Calculated properties

Formula  Space group  System  Theory  Result  experiment
BiCrO3  R32  -  PET-OMat-S (machine-learned potential)  polycrystalline shear modulus in the Voigt-Reuss-Hill approximation 50.66 GPa; Young's modulus (Voigt–Reuss–Hill average) 135.8 GPa; elastic modulus C11 229.2 GPa; elastic modulus C12 130.4 GPa; elastic modulus C13 107.2 GPa; elastic modulus C33 162.0 GPa  -
Mn3PtO  P-4m2  on the lattice of Mn3PtN  r2SCAN meta-GGA  net magnetization 0.0 Bohr magnetons per atom  -
InAlSn4As2  P-6m2  -  DFT (PBEsol)  ΔHf 0.0 eV per atom  -
Gd2Hf2O7  Fd-3m  -  PBE+U  lattice parameter a 10.60 Å  a = 10.49 Å (pyrochlore, X-ray diffraction)
Ta4GaTe4Se4  F-43m  -  PET-MAD-S 1.6 (machine-learned potential)  volume 26 Å³ per atom  volume 24.51 Å³/atom (295 K, diffraction)
Ga2Pb  P-3m1  on the lattice of Al2Pb  DFT (PBEsol)  density of states within about 0.2 eV of the Fermi energy 0.449 states/eV per atom; average band velocity magnitude at EF 12.97 10⁵ m/s  -
ScBi2GaO6  R3  on the lattice of ScBi2AlO6  DFT (PBEsol)  effective mass of electrons 0.64 m0  -
TiNb4C2N3  R-3m  -  PET-MAD-S 1.6 (machine-learned potential)  volume 11 Å³ per atom  -
ordered InSb0.2As0.8  Cm  -  SevenNet-l3i5 (machine-learned potential)  ΔHf -0.2 eV per atom  -
VWS4  P-6m2  -  SCAN  theoretical electronic band gap 0.0 eV  -
orthorhombic Ti3Sn  -  -1% biaxial strain in the (010) plane  DFT (PBE)  volume 18 Å³ per atom  -
ordered Ga0.5Al0.5P  P-4m2  +2% biaxial strain in the (001) plane  GFN1-xTB (tight binding)  volume 22 Å³ per atom  -